compound, space group, system, theory, remark, volume per atom [Å^3/atom], experiment
Mo3Cu, "P2/m, #10", -, PBEsol, -, 15, -
MgYAu4, "F-43m, #216", -, HSE12s, -, 20, -
Ca3AgGa2, "P4/mmm, #123", -, GAM, -, 26, -
YSc2In2N5, "I4/mmm, #139", -, SOGGA11, -, 13, -
Sc3InGaN5, "R3m, #160", -, r²SCAN, -, 11, -
RbAgS, P4/nmm, -, r²SCAN, -, 26, -
K2Li2ZrTe4, C222, -, r²SCAN, -, 35, -
Mn2C, "I4/mcm, #140", -, HSE06, doubtful: it relaxed to a cell whose proportions differ from the given one's by over 8%, 11, -
B3N2P, "I-4m2, #119", +1.5% uniaxial strain along [100], GFN1-xTB (tight binding), -, 8, -
TiNbWRu, Pmmm, -, PBEsol, -, 15, -
InAl4PSb4, "I-4, #82", -, PET-MAD-S 1.6 (machine-learned potential), -, 28, -
1T-SiTe2, P-3m1, -2% uniaxial strain along [11-20], optB88-vdW, -, 29, -
NbNi2, "Immm, #71", -, r2SCAN+rVV10, -, 13, -
Cu2InGaSe2Te2, C2, -, r2SCAN+rVV10, -, 26, -
SrMgIn2, "Fm-3m, #225", -, PBEsol, -, 27, -
Ti3Ir2NiAl3, "P-62m, #189", +4.5% biaxial strain in the (0001) plane, HSE06, -, 15, -
HgSbOSe, "C2, #5", -, r²SCAN, doubtful: this method may have relaxed the cell to another structure than the given one, 23, -
AuNi2In, "F222, #22", -, PBEsol, -, 14, -
Ga3AlP2As2, R3m, -, PBEsol, -, 21, -
Sr2PtAuZn2Si4, "C222, #21", -, OFR2, -, 18, -
Sr2ZrAlO6, "Fm-3m, #225", -, LDA, -, 12, -
In4GaP2Sb3, "R3m, #160", +1.6% biaxial strain in the (0001) plane, PBE0-1/3, -, 30, -
Rb2AuBi, "Cmcm, #63", -, MACE-MPA-0 (machine-learned potential), -, 41, -
HfTi2SiC4, P3m1, -, BEEF-vdW, -, 13, -
rhombohedral graphite (carbon), -, -, vdW-DF-cx, -, 9, volume = 8.74 Å³/atom (diffraction)
4H-SiC, P63mc, at 7.5 GPa, PET-OMAD-S (machine-learned potential), -, 10, SiC (R3m) at ambient pressure: volume = 10.35 Å³/atom (diffraction)
TaVGa2, "Amm2, #38", +0.8% biaxial strain in the (001) plane, r2SCAN+SOC, -, 15, -
RbKAgRhH6, P3m1, -, r²SCAN, -, 16, -
HfTiB4, "Immm, #71", -, r2SCAN+D3(BJ)-ATM+SOC, -, 9, -
Ba4MgZn3Ge4, "I-42m, #121", -, r²SCAN, -, 27, -
Ag2AlGaS3Te, "P1, #1", -, PBEsol, -, 23, -
MgZnHg4Se4Te2, "Cm, #8", -, r²SCAN, -, 30, -